HfMoN₄W₂ (space group P-6m2), +0.5% uniaxial strain parallel to [0001]
functional: GGA-PBEsol
atomic volume: 10.3 A^3/atom

Ga₅InP₄ (space group R3m)
functional: GGA-PBE
atomic volume: 22.5 A^3/atom

Al₅GaP₆ (space group Cm), -2.4% uniaxial strain parallel to [010]
functional: SevenNet-0 (machine-learned potential)
atomic volume: 20.7 A^3/atom

BiSb₃SeTe₅ (space group Cm), (100) in-plane biaxial strain of +2.4%
functional: PBE+D3(BJ)
atomic volume: 31.7 A^3/atom

CdI2-type PtSe₂, (0001) in-plane biaxial strain of -2%
functional: LDA
atomic volume: 19.0 A^3/atom
experimental value: unstrained PtSe2 (P-3m1): volume = 20.18 Å³/atom (diffraction)

tetragonal O₃PbTi, (110) in-plane biaxial strain of -2%
functional: GGA-PBEsol
atomic volume: 12.3 A^3/atom
experimental value: unstrained O3PbTi (P4mm): volume = 12.62 Å³/atom (298 K, diffraction)

Ge₃Sn₅ (space group P-43m)
functional: r²SCAN
atomic volume: 30.4 A^3/atom

CoMn₂Ni (space group Pmmm), (001) in-plane biaxial strain of -2%
functional: MEAM (force field)
atomic volume: 11.3 A^3/atom

Ta5MoC6 (space group C2/m)
functional: optB88-vdW
atomic volume: 11.1 A^3/atom

GeNi₄Si₃ (space group Pm)
functional: PET-OMat-S (machine-learned potential)
atomic volume: 12.5 A^3/atom

RuFe2Pd (space group P4/mmm)
functional: MACE-MPA-0 (machine-learned potential)
remark: not the ground state
atomic volume: 13.7 A^3/atom

PbSi₆Sn (space group R3m)
functional: GGA-PBE
atomic volume: 24.3 A^3/atom

cubic Laves phase V₂Zr
functional: r²SCAN
atomic volume: 16.4 A^3/atom
experimental value: volume = 17.23 Å³/atom (diffraction)

HfO₈Si₂Zr (space group I-4m2)
functional: GGA-PBEsol
atomic volume: 10.8 A^3/atom

Co₃GePdSi₃ (space group Pm)
functional: GGA-PBEsol
atomic volume: 12.5 A^3/atom

TaW₃ (space group Pm-3n), (110) in-plane biaxial strain of +2%
functional: PET-OMAD-S (machine-learned potential)
atomic volume: 16.8 A^3/atom

CdGeMgO₆Sn (space group R3)
functional: PET-MAD-S 1.6 (machine-learned potential)
atomic volume: 10.9 A^3/atom

IP₂S₄Sc (space group P4/mmm), 4.5 GPa
functional: GGA-PBEsol
atomic volume: 22.4 A^3/atom

CdHg₅S₆ (space group Pm)
functional: SevenNet-l3i5+D3(BJ) (machine-learned potential)
atomic volume: 26.0 A^3/atom

Al₂GeO₅ (space group Pnma)
functional: MACE-MPA-0+D3(BJ) (machine-learned potential)
atomic volume: 11.2 A^3/atom

InN₄Sc₂Y (space group P2/m), (001) in-plane biaxial strain of +2.25%
functional: MACE-MPA-0 (machine-learned potential)
atomic volume: 13.1 A^3/atom

CdCs₂O₆S₂ (space group R-3m), 6 GPa
functional: GGA-PBEsol
atomic volume: 15.5 A^3/atom

HfN₈Zr₇ (space group I4/mmm), -1% uniaxial strain parallel to [100]
functional: PET-OMat-S (machine-learned potential)
atomic volume: 12.0 A^3/atom

MoSi₄Ti₂Zr (space group Pmmm)
functional: PET-OMat-S (machine-learned potential)
atomic volume: 15.6 A^3/atom

AlCr₄CuS₈ (space group F-43m), 6 GPa
functional: SevenNet-0 (machine-learned potential)
atomic volume: 16.6 A^3/atom

HfSi (space group Cmmm)
functional: PET-OMat-S (machine-learned potential)
atomic volume: 17.8 A^3/atom
experimental value: HfSi (Pnma): volume = 16.97 Å³/atom (diffraction)

CoNi₂RuSi₈ (space group R-3m), (11-20) in-plane biaxial strain of +2.4%
functional: GGA-PBE
atomic volume: 13.9 A^3/atom

Sr2AlTaO6 (space group P4/mmm), +0.75% biaxial strain in the (110) plane
functional: r²SCAN
atomic volume: 12.2 A^3/atom

AlCGaO (space group P3m1), +1.2% uniaxial strain parallel to [0001]
functional: PBE+D3(BJ)
atomic volume: 12.1 A^3/atom

CaZrNi4Ge4 (space group C2/m), -0.5% biaxial strain in the (100) plane
functional: GGA-PBEsol
atomic volume: 15.1 A^3/atom

ideal β-cristobalite GeO₂ (space group Fd-3m)
functional: GGA-PBE
atomic volume: 21.1 A^3/atom
experimental value: GeO2 (P42/mnm): volume = 9.26 Å³/atom (diffraction)

8H-SZn
functional: PBEsol+D3(BJ)
atomic volume: 18.7 A^3/atom
experimental value: volume = 19.71 Å³/atom (8-layer polytype, diffraction)